When ScSb (Fm-3m) is measured, the volume is 25.14 Å³/atom (diffraction). According to DFT-LDA, rock-salt scandium antimonide has an atomic volume of 23.7 Å3/atom.

At the PBE+D3(BJ) level, WMoS<sub>4</sub> [Cm, no. 8] (ε<sub>biax</sub> = -3.6% in the (100) plane) shows an atomic volume of 16.4 Å3/atom.

According to GFN1-xTB (tight binding), Ga<sub>3</sub>AlN<sub>4</sub> [Pm, no. 6] (ε<sub>biax</sub> = -0.75% in the (001) plane) has an atomic volume of 12.7 Å3/atom.

At the Stillinger-Weber (force field) level, Cd2SSe [Pmn21] shows an atomic volume of 26.2 Å3/atom.